DFT results

r2SCAN meta-GGA gives MnFeCoSi (space group F-43m) a site moments (Mn) of 2.82 μB, a site moments (Fe) of 0.38 μB, a site moments (Co) of 1.00 μB and a site moments (Si) of -0.05 μB. Experiment gives it an ordered moment of 2.22 μB (polycrystal, for Mn, 295 K, XMCD sum rules), an ordered moment of 0.72 μB (polycrystal, for Fe, 295 K, XMCD sum rules) and an ordered moment of 0.88 μB (polycrystal, for Co, 295 K, XMCD sum rules).
r2SCAN meta-GGA predicts that monoclinic Fe4Ni5Pt (space group C2/m, #12) has a site moments (Pt) of 0.37 μB.
r2SCAN meta-GGA gives orthorhombic Mn2P (space group Pnma, #62) a site moments (P) of -0.12 μB.
r2SCAN meta-GGA predicts that Li3Pu3VS8 (space group R-3m) has a site moments (Pu) of 4.51 μB and a site moments (V) of 1.77 μB.
r2SCAN meta-GGA gives monoclinic Ni6PtRh2 (space group C2/m, #12) a site moments (Rh) of 0.86 μB and a site moments (Pt) of 0.39 μB.
r2SCAN meta-GGA gives tetragonal Br2EuH2Yb (space group P4mm, #99) a site moments (Eu) of 6.69 μB.
r2SCAN meta-GGA gives tetragonal Fe5GaZn2 (space group I4/mmm, #139) a site moments (Zn) of -0.08 μB and a site moments (Ga) of -0.13 μB.
r2SCAN meta-GGA gives CsNaNbF6 (space group P-31c) a site moments (Nb) of 0.49 μB.
r2SCAN+U gives rhombohedral Cl8CsUZn2 (space group R-3, #148) a site moments (U) of 2.73 μB.
r2SCAN meta-GGA gives tetragonal Fe6SiV (space group P4/mmm, #123) a site moments (V) of -1.53 μB and a site moments (Si) of -0.10 μB.
r2SCAN meta-GGA gives monoclinic Gd3Al4CmO12 (space group Pm, #6) a site moments (Cm) of -6.40 μB.
r2SCAN meta-GGA gives cubic Ni6PdY12 (space group Im-3, #204) a site moments (Y) of 0.07 μB, a site moments (Ni) of 0.08 μB and a site moments (Pd) of 0.05 μB.
r2SCAN meta-GGA gives cubic Ba2IrO6Th (space group Fm-3m, #225) a site moments (Ir) of 0.48 μB and a site moments (O) of 0.05 μB.
r2SCAN+U gives trigonal CrF6LiMn (space group P-31c, #163) a site moments (Mn) of 4.27 μB, a site moments (Cr) of 2.42 μB and a site moments (F) of 0.04 μB.
r2SCAN meta-GGA predicts that trigonal Co3ScZr2 (space group P-3m1, #164) has a site moments (Sc) of -0.27 μB.
r2SCAN meta-GGA gives rhombohedral F6PuRb (space group R-3, #148) a site moments (Pu) of 2.65 μB.
r2SCAN meta-GGA gives rhombohedral Co7Sc3Zn2 (space group R-3m, #166) a site moments (Zn) of -0.05 μB.
r2SCAN meta-GGA gives tetragonal Co2Ge (space group P4/nmm, #129) a site moments (Ge) of -0.06 μB.
r2SCAN+rVV10 predicts that monoclinic Cs2KSb2 (space group C2/c, #15) has a site moments (Cs) of 0.03 μB and a site moments (Sb) of 0.15 μB.
r2SCAN+U predicts that BaMgCrF7 (space group P21/c) has a site moments (Cr) of 2.37 μB.
r2SCAN meta-GGA gives tetragonal Cu3FeNi4 (space group I4/mmm, #139) a site moments (Fe) of 3.14 μB and a site moments (Ni) of 0.54 μB.
r2SCAN+U gives rhombohedral Cl18In2Nb6V (space group R-3, #148) a site moments (V) of 2.55 μB.
r2SCAN+rVV10 gives monoclinic F8PuSn2 (space group C2/m, #12) a site moments (Pu) of 3.58 μB.
r2SCAN+rVV10 gives monoclinic Cr2Rb2Se6Ti (space group C2/m, #12) a site moments (Cr) of 2.91 μB and a site moments (Ti) of 0.09 μB.